Computed values

rVV10 gives BSeCl (Amm2) (ε_[010] = +1%, uniaxial) a theoretical VBM–CBM gap of 1.8 eV.
r2SCAN0 predicts that SrAl2P2 (P63/mmc) (on the lattice of SrAl2As2) has a theoretical VBM–CBM gap of 1.5 eV.
r2SCAN-L predicts that Ti4WPd3 (P4/mmm) has a theoretical VBM–CBM gap of 0.0 eV.
HSE predicts that Ta2Mo (P-3m1) has a theoretical VBM–CBM gap of 0.0 eV.
HSE gives In2AlN3 (P3m1) (uniaxially strained by -1.5% along [0001], zero transverse strain) a theoretical VBM–CBM gap of 1.5 eV.
CAM-B3LYP gives Sr2HfO4 (Pbam) a theoretical VBM–CBM gap of 8.1 eV.
HSE gives ScIrCo4 (F-43m) a theoretical VBM–CBM gap of 0.0 eV.
DD-PBE0+SOC gives ordered GaTe0.5S0.5 (C2/m) a theoretical VBM–CBM gap of 1.4 eV.
HSE predicts that Na2CaGeCl6 (R3) (-0.75% biaxial strain in the (0001) plane) has a theoretical VBM–CBM gap of 5.1 eV.
DD-r2SCANH predicts that Rb2PtF6 (Fm-3m) has a theoretical VBM–CBM gap of 8.6 eV.
HSE gives Rb2PbCd2Se4 (C2/m) a theoretical VBM–CBM gap of 2.0 eV.
GGA-PBEsol predicts that D019 Fe3Ga (ε_[0001] = +0.8%, uniaxial) has a theoretical VBM–CBM gap of 0.0 eV.
r2SCAN+rVV10 predicts that ordered PtSe0.75S1.25 (P3m1) has a theoretical VBM–CBM gap of 0.3 eV.
LDA predicts that HfReSi (P-62m) has a theoretical VBM–CBM gap of 0.0 eV.
HSE predicts that Y3GaO6 (Cmc2_1) has a theoretical VBM–CBM gap of 5.5 eV. When it is measured, the band gap is 5.49 eV (powder, UV-visible absorption).
HSE predicts that GdCoSi3 (Fmm2) has a theoretical VBM–CBM gap of 0.0 eV.
r2SCANh gives AgHg2InS4 (I-42m) (ε_[001] = +3%, uniaxial) a theoretical VBM–CBM gap of 0.9 eV.
HSE predicts that AgAlO2 (I-42d) has a theoretical VBM–CBM gap of 2.3 eV. When AgAlO2 (β, cristobalite type) is measured, the band gap is 2.95 eV.
r²SCAN predicts that Li3N (Pm-3m) (uniaxially strained by +3% along [001], zero transverse strain) has a theoretical VBM–CBM gap of 1.1 eV. Measurements on unstrained Li3N (P6/mmm) find a band gap of 2.2 eV (300 K).
WC gives ScHfZnCd (P4mm) (on the lattice of ScHfZnIn) a theoretical VBM–CBM gap of 0.0 eV.
LDA predicts that rock-salt TaC (Fm-3m) (+1.5% shear strain between [001] and [110]) has a theoretical VBM–CBM gap of 0.0 eV.
MS-PBEl gives Ta5W (P-3m1) a theoretical VBM–CBM gap of 0.0 eV.
GGA-PBEsol gives BaZnO2 (Cmcm) ((010)-plane biaxial strain: +2%) a theoretical VBM–CBM gap of 2.2 eV.
GGA-PBEsol predicts that ZnSn4Se5 (I4) (at the lattice parameters of CdSn4Se5) has a theoretical VBM–CBM gap of 0.0 eV.